With TM, we obtain for K2TaBr4I2 (space group I4/mmm) a volume of 33.4 Å³/atom. With PBEsol, we obtain for CsS (space group P-62m) a volume of 38.3 Å³/atom. Measurements on CsS (Immm) find a volume of 43.97 Å³/atom (diffraction).